According to HSE06+D3, antimony sulfide (P2_1/c, monoclinic) (temperature: 300) has a lattice thermal conductivity in its best direction at 300 K by the Boltzmann equation in HSE06 of 3.26 W/(m K), a mean lattice thermal conductivity with one isotope of each element at 300 K by the Boltzmann equation in HSE06 of 2.27 W/(m K), a share of the heat-carrying phonons' scattering that is by four-phonon collisions at 300 K by the Boltzmann equation in HSE06 of 8.4 %, a free path beyond which half of the heat is carried at 300 K by the Boltzmann equation in HSE06 of 25.0 nm, a lattice thermal conductivity along a at 300 K by the Boltzmann equation in HSE06 of 2.45 W/(m K) and a lattice thermal conductivity along b at 300 K by the Boltzmann equation in HSE06 of 1.05 W/(m K). Experiment gives Sb2S3 (Pnma) a thermal conductivity of 1.3 W/(m K) (300 K).
At the HSE06 level, MgHf2O5 (Cmcm) shows a lattice thermal conductivity in its best direction at 300 K by the Boltzmann equation in HSE06 of 12.18 W/(m K).
According to HSE06, magnesium cyanamide (R-3m, rhombohedral) (temperature: 300) has a lattice thermal conductivity in its best direction at 300 K by the Boltzmann equation in HSE06 of 26.03 W/(m K), a mean lattice thermal conductivity with one isotope of each element at 300 K by the Boltzmann equation in HSE06 of 22.29 W/(m K), a share of the heat-carrying phonons' scattering that is by four-phonon collisions at 300 K by the Boltzmann equation in HSE06 of 27.7 %, a free path beyond which half of the heat is carried at 300 K by the Boltzmann equation in HSE06 of 19.7 nm, a lattice thermal conductivity along a at 300 K by the Boltzmann equation in HSE06 of 19.36 W/(m K) and a lattice thermal conductivity along b at 300 K by the Boltzmann equation in HSE06 of 19.36 W/(m K).
At the HSE06+D3 level, Ge3Te4 (R-3m) (temperature: 300) (remark: without scattering by electrons; metallic, and in good metals electrons carry most of the heat; the lattice part leaves out scattering by electrons, so may be too high) shows a lattice thermal conductivity in its best direction at 300 K by the Boltzmann equation in HSE06 of 3.32 W/(m K), a mean lattice thermal conductivity with one isotope of each element at 300 K by the Boltzmann equation in HSE06 of 2.72 W/(m K), a lattice thermal conductivity along a at 300 K by the Boltzmann equation in HSE06 of 3.32 W/(m K), a lattice thermal conductivity along b at 300 K by the Boltzmann equation in HSE06 of 3.32 W/(m K) and a lattice thermal conductivity along c at 300 K by the Boltzmann equation in HSE06 of 1.37 W/(m K).
According to HSE06, CaCl2-type platinum dioxide has a lattice thermal conductivity in its best direction at 300 K by the Boltzmann equation in HSE06 of 116.75 W/(m K).
According to HSE06, 8H-ZnS (P63mc) has a lattice thermal conductivity in its best direction at 300 K by the Boltzmann equation in HSE06 of 31.45 W/(m K).
According to HSE06, SrLu2O4 (Pnma) has a lattice thermal conductivity in its best direction at 300 K by the Boltzmann equation in HSE06 of 9.13 W/(m K).
At the HSE06 level, Sc2SeS2 (Fddd, orthorhombic) (temperature: 300) shows a lattice thermal conductivity in its best direction at 300 K by the Boltzmann equation in HSE06 of 5.35 W/(m K), a mean lattice thermal conductivity with one isotope of each element at 300 K by the Boltzmann equation in HSE06 of 5.13 W/(m K), a share of the heat-carrying phonons' scattering that is by four-phonon collisions at 300 K by the Boltzmann equation in HSE06 of 3.9 %, a free path beyond which half of the heat is carried at 300 K by the Boltzmann equation in HSE06 of 59.0 nm, a lattice thermal conductivity along a at 300 K by the Boltzmann equation in HSE06 of 5.35 W/(m K) and a lattice thermal conductivity along b at 300 K by the Boltzmann equation in HSE06 of 5.01 W/(m K).
According to HSE06, CaV3O7 (Pnma, orthorhombic) (temperature: 300) (remark: without scattering by spins) has a lattice thermal conductivity in its best direction at 300 K by the Boltzmann equation in HSE06 of 6.60 W/(m K), a mean lattice thermal conductivity with one isotope of each element at 300 K by the Boltzmann equation in HSE06 of 5.05 W/(m K), a lattice thermal conductivity along a at 300 K by the Boltzmann equation in HSE06 of 2.01 W/(m K), a lattice thermal conductivity along b at 300 K by the Boltzmann equation in HSE06 of 6.60 W/(m K) and a lattice thermal conductivity along c at 300 K by the Boltzmann equation in HSE06 of 6.33 W/(m K).
At the HSE06 level, Rb2Pb4O7 (P-1, triclinic) (temperature: 300) shows a lattice thermal conductivity in its best direction at 300 K by the Boltzmann equation in HSE06 of 2.89 W/(m K), a mean lattice thermal conductivity with one isotope of each element at 300 K by the Boltzmann equation in HSE06 of 1.59 W/(m K), a share of the heat-carrying phonons' scattering that is by four-phonon collisions at 300 K by the Boltzmann equation in HSE06 of 9.3 %, a free path beyond which half of the heat is carried at 300 K by the Boltzmann equation in HSE06 of 21.4 nm, a lattice thermal conductivity along a at 300 K by the Boltzmann equation in HSE06 of 2.89 W/(m K) and a lattice thermal conductivity along b at 300 K by the Boltzmann equation in HSE06 of 0.94 W/(m K).
According to HSE06, BaCuScS3 (Cmcm, orthorhombic) has a lattice thermal conductivity in its best direction at 300 K by the Boltzmann equation in HSE06 of 4.08 W/(m K) and a share of the lattice thermal conductivity in HSE06 at 300 K that is left in grains of 50 nm of 66.7 %.
According to HSE06, Hg3SeS2 (Cc, monoclinic) (temperature: 300) (remark: k-mesh untested) has a lattice thermal conductivity in its best direction at 300 K by the Boltzmann equation in HSE06 of 0.73 W/(m K), a mean lattice thermal conductivity with one isotope of each element at 300 K by the Boltzmann equation in HSE06 of 0.71 W/(m K), a lattice thermal conductivity along a at 300 K by the Boltzmann equation in HSE06 of 0.71 W/(m K), a lattice thermal conductivity along b at 300 K by the Boltzmann equation in HSE06 of 0.70 W/(m K) and a lattice thermal conductivity along c at 300 K by the Boltzmann equation in HSE06 of 0.72 W/(m K).
According to HSE06, yttrium orthoaluminate (Pnma, orthorhombic) (temperature: 300) has a lattice thermal conductivity in its best direction at 300 K by the Boltzmann equation in HSE06 of 11.88 W/(m K), a mean lattice thermal conductivity with one isotope of each element at 300 K by the Boltzmann equation in HSE06 of 10.98 W/(m K), a share of the heat-carrying phonons' scattering that is by four-phonon collisions at 300 K by the Boltzmann equation in HSE06 of 3.6 %, a free path beyond which half of the heat is carried at 300 K by the Boltzmann equation in HSE06 of 73.1 nm, a lattice thermal conductivity along a at 300 K by the Boltzmann equation in HSE06 of 9.56 W/(m K) and a lattice thermal conductivity along b at 300 K by the Boltzmann equation in HSE06 of 11.88 W/(m K). In experiments on YAlO3 (Pnma), the thermal conductivity is 11 W/(m K) (orthorhombic).
According to HSE06, Mg2B2O5 (P-1) has a lattice thermal conductivity in its best direction at 300 K by the Boltzmann equation in HSE06 of 11.13 W/(m K).
According to HSE06, chalcopyrite CuBS2 (temperature: 300) has a lattice thermal conductivity in its best direction at 300 K by the Boltzmann equation in HSE06 of 12.04 W/(m K), a mean lattice thermal conductivity with one isotope of each element at 300 K by the Boltzmann equation in HSE06 of 11.00 W/(m K), a share of the heat-carrying phonons' scattering that is by four-phonon collisions at 300 K by the Boltzmann equation in HSE06 of 9.0 %, a free path beyond which half of the heat is carried at 300 K by the Boltzmann equation in HSE06 of 220.4 nm, a lattice thermal conductivity along a at 300 K by the Boltzmann equation in HSE06 of 10.24 W/(m K) and a lattice thermal conductivity along b at 300 K by the Boltzmann equation in HSE06 of 10.24 W/(m K).
According to HSE06, MgZrO3 (R-3) (temperature: 300, grain: 20) has a lattice thermal conductivity in its best direction at 300 K by the Boltzmann equation in HSE06 of 8.78 W/(m K), a mean lattice thermal conductivity with one isotope of each element at 300 K by the Boltzmann equation in HSE06 of 8.75 W/(m K), a share of the heat-carrying phonons' scattering that is by four-phonon collisions at 300 K by the Boltzmann equation in HSE06 of 5.0 %, a free path beyond which half of the heat is carried at 300 K by the Boltzmann equation in HSE06 of 57.5 nm, a lattice thermal conductivity along a at 300 K by the Boltzmann equation in HSE06 of 8.56 W/(m K) and a lattice thermal conductivity along b at 300 K by the Boltzmann equation in HSE06 of 8.56 W/(m K).